Simulation summary

P4N6O (010) in Pnnm, no. 58, 3.4 Å thick film by HSE06 hybrid DFT -> ionization potential 6.64 eV
Co6Al5Ge (010) in Cmmm, no. 65, 6.0 Å thick film by HSE06 hybrid DFT -> calculated band gap 0.00 eV
NbRu2Fe in Fm-3m, neutral Ru vacancy, 32-atom cell, from the pure elements by SCAN+rVV10 (remark: doubtful: it includes the strain energy of another functional's geometry) -> formation energy 2.32 eV
Ba4YO5 in I4, no. 79 by r2SCAN meta-GGA -> density of states within about 0.4 eV of the Fermi level 0.225 states/eV per atom
Ag2Cr2TiSe6 (10-11) in P-31m, no. 162, 8.3 Å thick film by r2SCAN meta-GGA (remark: doubtful: it includes the strain energy of another functional's geometry) -> surface energy 0.58 J/m2
BaCa2MgSnSiO8 in P3, no. 143 by MACE-MPA-0 (machine-learned potential) (remark: doubtful: the cell and its end members may not have kept one structure) -> energy of mixing from BaCa2MgSi2O8 and BaCa2MgSn2O8 in the P-3 structure 30.16 meV/atom
Pd3NiSb8 in R-3, neutral Sb interstitial, 24-atom cell, from the pure elements by r2SCAN meta-GGA (remark: doubtful: the cell, or its vacuum, may be too small for this result) -> formation energy 2.56 eV
Cs2RbAsF6 (110) in Fm-3m, no. 225, 13.3 Å thick film by r2SCAN+rVV10 -> calculated smallest direct gap 4.565 eV
FeCo2Ga in Fm-3m, no. 225, Cr_Fe, x_Cr = 25% by MS-PBEl -> density of states within about 0.4 eV of the Fermi level 0.419 states/eV per atom, spin polarisation near the Fermi level 37.62 %, net spin moment of the cell 18.02 μB, largest spin moment on one atom 2.786 μB
Ti5In2Bi in I4/mmm, no. 139, Ag_In, 1 out of 8 by r2SCAN meta-GGA -> lattice constant a 4.190 Å, lattice constant c 16.99 Å, mean distance from the doped site to its 12 nearest neighbours 2.966 Å, change in volume per atom -0.620 %
Ga2AlN3 in P-4m2, no. 115 by optB88-vdW -> calculated widest gap near the Fermi level 2.468 eV, calculated gap between filled and empty levels 2.468 eV [experiment: Ga2AlN3 (alloy, P63mc): band gap 4.09 eV (film, photoluminescence peak)]
MgCd2S2Te (11-20) in P3m1, no. 156, 8.5 Å thick film by PBEsol+D3 -> ionization potential 5.44 eV
BaInSb in Pnma, no. 62 by PBE0 (remark: doubtful) -> calculated gap between filled and empty levels 0.157 eV
MgCd2ZnSe4 in P3m1, no. 156 by HSE06 hybrid DFT -> calculated widest gap near the Fermi level 1.946 eV, calculated gap between filled and empty levels 1.946 eV
Nb5WMn4 in P4/mmm, no. 123 by optB88-vdW -> density of states within about 0.2 eV of the Fermi level 0.605 states/eV per atom
In3GaN4 in Cm, no. 8, neutral V_N (site 3 of 8), calculated in a cell of 32 atoms by r2SCAN meta-GGA -> calculated widest gap near the Fermi level 1.093 eV, calculated gap between filled and empty levels 0.000 eV
AuAsTe in Cm by PET-OMAD-S (machine-learned potential) -> volume 23.3 Å³/atom
Ag2Cd4InGaSe8 in Amm2 by DFT (PBEsol) -> volume 27.0 Å³/atom
NiBF5 in C2/c, no. 15, S_F (site 1 of 3), 1 out of 20 by DFT (PBEsol) (remark: not the ground state) -> calculated gap between filled and empty levels 0.243 eV
RbAuS2O8 in P-1, no. 2, neutral V_O (site 2 of 4), vs. pure elements, 36 atoms/cell by HSE06 hybrid DFT -> formation energy 1.48 eV
Hf6RuAl2 in P-62m, neutral Ru-on-Al antisite, 27-atom cell, from the pure elements by PET-MAD-S 1.6 (machine-learned potential) -> formation energy 0.47 eV
D019 Ti3In in P63/mmc, Bi substituting for In, 1 in 6 by TM (remark: doubtful: it includes the strain energy of another functional's geometry) -> substitution energy -0.09 eV
IrCo8 in I4/mmm by HSEsol -> density of states within about 0.2 eV of the Fermi level 0.407 states/eV per atom, spin polarisation near the Fermi level -50.91 %, largest spin moment on one atom 2.048 μB
Ga3Al2P4Sb in Cm, no. 8 by DFT (PBEsol) (remark: doubtful: the cells may differ in a second way, such as a distortion that only some of them made, so their differences needn't come from the stated change) -> lattice constant a 6.812 Å, lattice constant b 3.972 Å
Y2Rh3PdIn2 in P3m1, no. 156, neutral Pd_Y (next to 6 In, 1 Pd and 7 Rh), vs. pure elements, 32 atoms/cell by HSE06 hybrid DFT (remark: doubtful: it includes the strain energy of another functional's geometry) -> formation energy 2.69 eV
MgCd2Se3 (10-10) in P-3m1, no. 164, 6.8 Å thick film by DFT (PBEsol) -> electron affinity 3.73 eV
ScAlN2 in P3m1, Ge substituting for Al (site 1 of 2), 1 in 8 by r2SCAN meta-GGA -> lattice constant a 3.295 Å, lattice constant c 10.60 Å, mean distance from the doped site to its 4 nearest neighbours 1.941 Å, change in volume per atom 0.610 %
Ti4NbGe3 (101) in I4/mcm, no. 140, 9.0 Å thick film by HSE06 hybrid DFT -> work function 3.80 eV
L12 NbRh3, Cu_Rh, x_Cu = 16.7% by r2SCAN meta-GGA -> density of states within about 0.4 eV of the Fermi level 0.523 states/eV per atom
Ag5SnSe6 (010) in C2/m, no. 12, 5.8 Å thick film by r2SCAN meta-GGA -> surface energy 0.48 J/m2
Sc2Pt3CuSi4 in P-4m2, no. 115, Co_Pt (12-fold site), 1 out of 12 by DFT (PBEsol) -> substitution energy 0.84 eV
Bi2S3O12 in C2/c, Ge substituting for Bi, 1 in 4 by DD-r2SCANH (remark: doubtful: differences from other cells or methods may come from unequal k-meshes, smearings or other settings) -> largest spin moment on one atom 0.240 μB